Calculated properties

PBEsol gives SbTlF6 [R-3] an elastic tensor component C11 of 5.63 GPa, an elastic tensor component C12 of 0.97 GPa, an elastic tensor component C13 of 3.23 GPa, an elastic tensor component C33 of 8.15 GPa and an elastic tensor component C44 of 5.26 GPa. r²SCAN+D3(BJ) predicts that ZrW3S5Te3 [P3m1] has a DOS within ~0.4 eV of E_F of 0.277 states/eV per atom. TM gives Mn4Fe3Pd [Fmmm] a net magnetic moment μ of 1.59 μB per atom. PBEsol gives Fe7Cr6 [R-3m] (remark: doubtful) a DOS within ~0.4 eV of E_F of 1.361 states/eV per atom, a spin polarisation in the vicinity of the Fermi level of 0.81 % and a maximum local spin moment of 0.759 μ_B. r²SCAN+rVV10 predicts that SnPS3 [R-3] has an orientationally averaged effective hole mass (harmonic average) of 0.683 m_e. PBEsol gives Pb2BiTaO6 [C2/m] (-2% equibiaxial strain in (100)) a calculated bandgap of 1.68 eV. HSE06 gives Cs2SiH6 [Fm-3m] a heat of formation of -0.23 eV/atom. PBEsol gives L12 Fe3Ga (+2% uniaxial strain parallel to [110]) a DOS within ~0.2 eV of E_F of 0.464 states/eV per atom, a Fermi-surface average of v_F of 2.887 10⁵ m/s, a spin polarisation in the vicinity of the Fermi level of -27.97 %, a maximum local spin moment of 2.411 μ_B, a strain energy per atom of 1.618 meV atom⁻¹ and a uniaxial normal stress (compression negative) of 2.235 GPa. As measured, unstrained Fe3Ga (Fm-3m) has an ordered moment of 2.5 μB (for Fe). HSE06+D3 predicts that GeCl3 [R-3] has a calculated minimum direct energy gap of 4.892 eV and a median photon energy of the optical transitions of 10.28 eV. PBEsol gives URuGa [P-62m] (uniaxial [0001] strain of +2.25%, laterally clamped) a net magnetic moment μ of 0.51 μB per atom. PBEsol predicts that Co2AgRu4 [Imm2] has a heat of formation of 0.27 eV/atom. optB86b-vdW predicts that TaIr3Al2 [P4/mmm] (remark: doubtful: it includes the strain energy of another functional's geometry) has a heat of formation of -0.87 eV/atom. r²SCAN gives Y2CuGe6 [Amm2] (-2% uniaxial strain parallel to [010]) a lattice parameter a of 4.113 angstrom, a b-axis length of 3.924 angstrom, a length of lattice vector c of 21.42 angstrom, a calculated density of 6.506 g/cm³, an average nearest-neighbour interatomic distance of 2.538 angstrom and a minimum first-shell distance around Ge of 2.312 angstrom. Experimentally, Y2CuGe6 (Amm2) has a = 4.107, b = 3.995, c = 20.937 Å (polycrystal, powder X-ray diffraction, on the paper's own axes). LDA predicts that V2MoS4Se2 [P-6m2] (using the W2MoS4Se2 cell parameters) has a DOS within ~0.2 eV of E_F of 0.535 states/eV per atom, a spin polarisation in the vicinity of the Fermi level of -29.28 % and a maximum local spin moment of 0.634 μ_B. MACE-MPA-0 (machine-learned potential) predicts that Mg5Zr4 [I4/mmm] (-1% equibiaxial strain in (110)) has a strain energy per atom of 1.139 meV atom⁻¹ and a mean in-plane stress (negative in compression) of -0.823 GPa. r²SCAN+D3(BJ) gives PoSbBr [P3m1] a calculated minimum direct energy gap of 0.440 eV. HSE12 gives VPt2SSe5 [P3m1] a calculated bandgap of 0.00 eV. PET-OMat-S (machine-learned potential) predicts that Fe5Ni7 [C2/m] (remark: without LO-TO splitting) has a highest phonon wavenumber at q = 0 (without LO–TO splitting) of 287 cm-1. PET-OMat-S (machine-learned potential) predicts that Ir6Cu3AlIn2 [C2/m] has an incompressibility of 188 GPa. r²SCAN+rVV10 predicts that In3AuAl3Ge2 [P-62m] has a calculated bandgap of 0.00 eV. HSE06 predicts that Co2NiAl [P4/mmm] has a heat of formation of -0.37 eV/atom. EAM (force field) predicts that Co3Ni [I4/mmm] (at p = 2 GPa) has a cell volume per atom of 11.0 Å³/atom. TM gives TaW3Se5Te3 [P3m1] a calculated bandgap of 0.00 eV. r²SCAN gives ordered Zn0.75Hg0.25Se [Fmm2] (Amm2 ordering) an electron effective mass m* of 0.09 m_e.